Computed values

PBEsol predicts that thenardite-type Ag2O4S (-2% biaxial strain in the (100) plane) (remark: doubtful) has a directional harmonic mean hole mass ⟨1/mh*⟩⁻¹ of 1.199 m_0.

r2SCAN gives zinc-blende AlAs in F-43m (-3% biaxial strain in the (001) plane) a volume of 22.1 Å^3/atom. Experimentally, unstrained AlAs (F-43m) has a volume of 22.67 Å³/atom (diffraction).

vdW-DF gives C2HfTa in P-4m2 an elastic Debye temperature θD of 345.2 K.

SevenNet-l3i5+D3(BJ) (machine-learned potential) gives Ca2O6SiTi in P4/mmm an enthalpy of formation of -3.05 eV atom⁻¹.

LDA predicts that AsGa6N3P2 in P3m1 has a density of electronic states g(E) within roughly 0.4 eV on either side of the Fermi level of 0.074 states/eV per atom.

PBE predicts that GeLaYO4 in I4mm has a volume of 15.4 Å^3/atom.

PBE+D3(BJ) gives AlBP2 in P-3m1 (at 1.5 GPa) a density of electronic states g(E) within roughly 0.2 eV on either side of the Fermi level of 0.292 states/eV per atom.

PBEsol gives Ba2O6SnTi in Pmm2 (-0.8% uniaxial strain along [001]) (remark: doubtful) a directional harmonic mean hole mass ⟨1/mh*⟩⁻¹ of 1.104 m_0.

PBE+U predicts that Co3FeO8Zn4 in Cm has a volume of 12.4 Å^3/atom.

PBEsol predicts that ordered Zr0.5Hf0.5O2 in P21 has an enthalpy of formation of -3.60 eV atom⁻¹.

PET-OMat-S (machine-learned potential) gives CsMn2P2 in I4/mmm a volume of 21.7 Å^3/atom. Experimentally, it has a volume of 23.87 Å³/atom (diffraction).

SevenNet-0 (machine-learned potential) predicts that O6RbTe2 in Fd-3m has a volume of 16.2 Å^3/atom.

SCAN gives IIn in Fm-3m a volume of 42.2 Å^3/atom. As measured, IIn (Cmcm) has a volume of 37.35 Å³/atom (diffraction).

PBEsol+D3(BJ) predicts that ordered Ba0.5Sr0.5O in R-3m (-4.5% biaxial strain in the (0001) plane, other dimensions held) has a lowest Γ-point phonon frequency excluding acoustic modes (imaginary reported as negative) of 88.93 cm^-1 and a mean high-frequency relative permittivity of 4.269.

GFN1-xTB (tight binding) predicts that C3GeSi6 in R3m has a K0 of 118 GPa.

SevenNet-0 (machine-learned potential) predicts that GeSSe in Pc (remark: doubtful: it relaxed to a cell whose proportions differ from the given one's by over 8%) has a volume of 27.5 Å^3/atom.